AgVF7 (P21/m) by r2SCAN+U -> volume 16.4 Å³ per atom
orthorhombic NdCoGa (#62) by DFT-PBE -> volume 19.0 Å³ per atom
orthorhombic BaSrMn₂As₄ (#38) by DFT-r2SCAN -> volume 25.0 Å³ per atom
rhombohedral cesium lead trifluoride by r2SCAN+rVV10 -> volume 21.5 Å³ per atom [experimental value: volume 21.84 Å³/atom (diffraction)]
triclinic BiMnO(AsO₄) (#2) by r2SCAN+rVV10 -> volume 13.5 Å³ per atom
tetragonal CdBe₄Te₅ (#82) by DFT-r2SCAN -> volume 24.8 Å³ per atom
tetragonal magnesium silver antimonide (#129) by DFT-r2SCAN -> volume 22.9 Å³ per atom [experimental value: MgAgSb (I-4c2): volume 22.27 Å³/atom (diffraction)]
L12 Fe3Pt (Pm-3m), no spin by DFT-PBE -> volume 11.6 Å³ per atom [experimental value: Fe3Pt (Pm-3m): volume 12.97 Å³/atom (diffraction)]
cubic Ti₃Ge (#221) by DFT-r2SCAN -> volume 16.0 Å³ per atom
tetragonal Fe₂Ir₂H (#139) by DFT-r2SCAN -> volume 11.2 Å³ per atom
CmH2 (Fm-3m) by DFT-r2SCAN -> volume 12.8 Å³ per atom
orthorhombic Ge₃Te₂S₄ (#43) by HSEsol -> volume 33.6 Å³ per atom
monoclinic Tl₃MoCl₅ (#11) by r2SCAN+U+rVV10 -> volume 29.2 Å³ per atom
monoclinic LiMn₂F₆ (#14) by DFT-r2SCAN -> volume 11.4 Å³ per atom
BaHf(BO3)2 (R-3m) by r2SCANh -> volume 12.9 Å³ per atom [experimental value: BaHf(BO3)2 (R3c): volume 13.00 Å³/atom (295 K, diffraction)]
orthorhombic CsYSiS₄ (#19) by HSEsol -> volume 26.3 Å³ per atom